Computed values

HSE06 predicts that triclinic Al4Si3O12 (P-1) has a computed least direct gap of 7.33 eV.

r2SCAN+U predicts that WTeO6 (P-3m1) has a computed least direct gap of 1.87 eV.

HSE06 predicts that tetragonal Na2Zn2O3 (P43212) has a computed least direct gap of 2.94 eV.

r2SCANh predicts that rhombohedral ZnAlPS (R3m) has a computed least direct gap of 3.19 eV, a density of 3.22 g/cm³ and an energy above competing phases of -7 meV/atom.

HSE06 predicts that orthorhombic VF2 (Pnma) has a computed least direct gap of 3.61 eV.

HSE06 predicts that breyite (CaSiO3) (P-1) has a computed least direct gap of 6.60 eV.

HSEsol gives tetragonal ordered AgGa0.5Al0.5Se2 (I-4) a computed least direct gap of 1.79 eV, a density of 5.42 g/cm³ and an energy above competing phases of 1 meV/atom.

HSE06 predicts that orthorhombic Ba2BiO2(AsO4) (Cmc21) has a computed least direct gap of 4.10 eV.

HSE06 gives TiW2O6 (Pbcn) a computed least direct gap of 0.24 eV and a computed band gap with spin-orbit coupling of 0.18 eV.

HSE06 predicts that monoclinic ordered SiTe1.25Se0.75 (P21/c) has a computed least direct gap of 2.23 eV.

HSE06 predicts that Sr2Bi2O7 (Imma) has a computed least direct gap of 1.86 eV and a computed band gap with spin-orbit coupling of 1.75 eV.

Experiment gives GeSe (Pnma) a smallest direct gap of 1.15 eV (single crystal, room-temperature absorption). r2SCAN+rVV10 predicts that alpha-GeSe (Pnma) has a computed least direct gap of 1.03 eV.

HSE06 gives IrO2H (R-3m) a computed least direct gap of 3.57 eV.

HSE06 predicts that hexagonal ordered In0.75Ga0.25N (P63mc) has a computed least direct gap of 1.14 eV and a computed band gap with spin-orbit coupling of 1.13 eV.

When BeSe (F-43m) is measured, the smallest direct gap is 5.5 eV (zincblende, direct gap at zone centre), the band gap is 4.0 eV and the density is 4.315 g/cm³ (sphalerite). HSE06+D3 gives zinc-blende BeSe a computed least direct gap of 5.77 eV, a computed band gap with spin-orbit coupling of 3.22 eV, a density of 4.46 g/cm³ and an energy above competing phases of -930 meV/atom.

Experiment gives Y2Be2FeSi2O10 (P21/c) a density of 4.44 g/cm³ (gadolinite, calculated from X-ray cell). HSE06 predicts that gadolinite (Y2Be2FeSi2O10) has a computed least direct gap of 4.07 eV, a density of 4.40 g/cm³ and an energy above competing phases of -23 meV/atom.

HSE06 gives monoclinic Ca2PbSnSi2O10 (P21/m) a computed least direct gap of 3.16 eV.

HSE06 gives TlSc3S5 (Pnma) a computed least direct gap of 2.20 eV and a computed band gap with spin-orbit coupling of 2.18 eV.

HSE06 gives monoclinic BiSc3S6 (P21/m) a computed least direct gap of 2.46 eV.

HSE06 gives monoclinic ordered Sn0.75Ge0.25O2 (C2/c) a computed least direct gap of 3.25 eV and a computed band gap with spin-orbit coupling of 3.26 eV.

Experiment gives SiO2 (P42/mnm) an optical gap of 8.75 eV (single crystal, 290 K, optical absorption threshold). HSE06 gives seifertite (SiO2) (Pbcn) a computed least direct gap of 7.85 eV.

Experimentally, Mg3(BO3)2 (kotoite, Pnnm) has a density of 3.11 g/cm³. HSE06 predicts that rhombohedral Mg3(BO3)2 (R-3) has a computed least direct gap of 7.55 eV and a density of 3.13 g/cm³.

In the lab, GeS2 (amorphous) shows an optical gap of 3.2 eV (298 K, approximate). HSE06 predicts that tetragonal GeS2 (I-42d) has a computed least direct gap of 3.84 eV and a computed band gap with spin-orbit coupling of 3.56 eV.

HSE06 predicts that La11Ni8Sb11 (C2) has a computed least direct gap of 0.36 eV and a computed band gap with spin-orbit coupling of 0.00 eV.

HSE06 gives monoclinic Li2Mg3Ge2Se8 (P21) a computed least direct gap of 2.24 eV and a computed band gap with spin-orbit coupling of 2.16 eV.

HSE06 gives tetragonal LiAlSiTe4 (I-4) a computed least direct gap of 2.63 eV and a computed band gap with spin-orbit coupling of 1.71 eV.

Experiment gives AgSbO3 (Fd-3m) an optical gap of 2.3 eV (at room temperature, by spectroscopic ellipsometry, on a polished pressed pellet). r2SCANh predicts that orthorhombic AgSbO3 (Pnn2) has a computed least direct gap of 2.03 eV, a density of 6.74 g/cm³ and an energy above competing phases of 48 meV/atom.

HSE06 gives orthorhombic Na2PdS (Cmcm) a computed least direct gap of 1.04 eV, a computed band gap with spin-orbit coupling of 0.56 eV, a density of 3.89 g/cm³ and an energy above competing phases of -4 meV/atom.

HSE06 gives orthorhombic Zn5S3F4 (C2221) a computed least direct gap of 3.45 eV.

r2SCAN+U predicts that tetragonal Ni3As4O8 (P-421c) has a computed least direct gap of 2.00 eV and a computed band gap with spin-orbit coupling of 1.85 eV.

HSE06 gives triclinic Ta2WMo2O14 (P-1) a computed least direct gap of 3.52 eV and a computed band gap with spin-orbit coupling of 3.40 eV.

r2SCAN+rVV10 gives Y2GeTe4 (R-3m) a computed least direct gap of 1.43 eV and a computed band gap with spin-orbit coupling of 1.18 eV.